Calculated properties

We ran r2SCAN on NiFeV₄O₁₂ (P1̄) and found that its calculated density is 4.22 g/cm3, its E_hull (compound itself excluded from the hull) is 31 meV per atom and its cohesive energy Ec is 5.71 eV/atom.

We ran r2SCAN+U on the (100) Tl₂Mn₃F₈ surface (Cmmm) and found that its ionisation energy is 5.30 eV.

When the (001) PbZn₁₆Ti₇O₃₂ surface (C2/m) is calculated with r2SCAN (remark: may be polar), the surface energy σ is 1.15 J/m^2.

When Pr₂Ni₂Au (Cmmm) is calculated with r2SCAN, the K0 is 86 GPa.

When Ir₇Sn₄B₃ (P6₃/m) is calculated with r2SCAN, the atomic volume is 15.1 Å3/atom. Measurements on Ir7Sn4B3 (P63/m) find a volume of 14.96 Å³/atom (diffraction).

When ScHf₂Sb (Cmcm) is calculated with r2SCAN, the K0 is 94 GPa.

When shandite-type Pd₃Pb₂S₂ is calculated with r2SCAN, the shear elastic modulus is 22 GPa and the Young's modulus is 60 GPa.

When AgZnGaTe₃ (Cm) is calculated with HSE06, the computed lowest direct bandgap is 0.97 eV.